DFT results

1. α-cristobalite SiO$_2$, at 10 GPa: PET-MAD-S 1.6 (machine-learned potential) volume 10.7 Å³/atom [measured: SiO2 (P41212) at ambient pressure: volume 14.40 Å³/atom (338 K, diffraction)]
2. Fe$_2$CoPt (space group R3m): DFT (LDA) density of states within about 0.2 eV of the Fermi level 1.096 states/eV per atom, mean Fermi velocity 2.593 10⁵ m/s, spin polarisation near the Fermi level -56.56 %, largest spin moment on one atom 2.729 μB
3. Re2SeTe3 (space group P3m1): rev-vdW-DF2 magnetic moment 0.12 μB/atom
4. ordered InTe₀.₂₅Se₀.₂₅S₀.₅ (space group P3m1, no. 156): PBE+D3(BJ) calculated smallest direct gap 0.164 eV
5. RuFeNiAl (space group F$\bar{4}$3m): DFT-r2SCAN magnetic moment 1.14 μB/atom
6. ZrN (space group P6$_3$/mmc), -3% biaxial strain in the (0001) plane: PET-OMat-S (machine-learned potential) energy relative to the unstrained cell 37.27 meV/atom, mean in-plane stress, positive in tension -16.82 GPa
7. In2Ga2AlSb5 (space group R3m), +1.5% biaxial strain in the (0001) plane, other dimensions held: DFT-r2SCAN (remark: without LO-TO splitting) highest zone-center phonon 310 cm-1
8. WMoSe4, sheet, +3% biaxial strain in its plane: GFN1-xTB (tight binding) hole mass (harmonic mean over directions) 1.575 m_e, energy relative to the unstrained cell 18.36 meV/atom, mean in-plane stress, positive in tension 2.918 N/m